Simulation summary

* bcc Fe (Im-3m): r2SCAN elastic constant C12 162.7 GPa, elastic constant C44 100.9 GPa, largest spin moment on one atom 2.735 μB, Poisson's ratio (Hill average) 0.343, longitudinal speed of sound in a polycrystal 5.874 km/s, transverse speed of sound in a polycrystal 2.874 km/s; vs measured: C12 = 141 GPa (α, bcc, single crystal, 298 K), C44 = 116 GPa (α (ferrite), single crystal), ordered moment = 2.175 μB (α, for Fe, 300 K, spin moment), Poisson's ratio = 0.293 (293 K), longitudinal speed of sound = 5.95 km/s (polycrystal, 295 K), transverse speed of sound = 3.24 km/s (polycrystal, 295 K)
* fcc Ni: PBE elastic constant C12 160.1 GPa, elastic constant C44 132.8 GPa, largest spin moment on one atom 0.661 μB, Poisson's ratio (Hill average) 0.292, longitudinal speed of sound in a polycrystal 6.062 km/s, transverse speed of sound in a polycrystal 3.285 km/s; vs measured: C12 = 147.3 GPa (single crystal, 293 K, adiabatic), C44 = 123.5 GPa (fcc, single crystal, 300 K, adiabatic), ordered moment = 0.62 μB (for Ni, neutron scattering), Poisson's ratio = 0.31 (fcc), longitudinal speed of sound = 5.6 km/s (approximate), transverse speed of sound = 2.96 km/s (293 K, isotropic solid)
* Co (Fm-3m): PBEsol elastic constant C12 201.9 GPa, elastic constant C44 167.8 GPa, largest spin moment on one atom 1.582 μB, Poisson's ratio (Hill average) 0.295, longitudinal speed of sound in a polycrystal 6.564 km/s, transverse speed of sound in a polycrystal 3.542 km/s; vs measured: C12 = 160 GPa (298 K), C44 = 92 GPa (298 K), Poisson's ratio = 0.337 (β (fcc), 298 K); Co (P63/mmc): transverse speed of sound = 3000 m/s; Co (cubic close-packed (fcc), nanocrystalline, Fm-3m): ordered moment = 1.8 μB (film, 21.6 nm, for Co, 300 K, SQUID magnetometry); Co (fcc + hcp): longitudinal speed of sound = 5.749 km/s (polycrystal, cast, mixed 33% fcc and 67% hcp)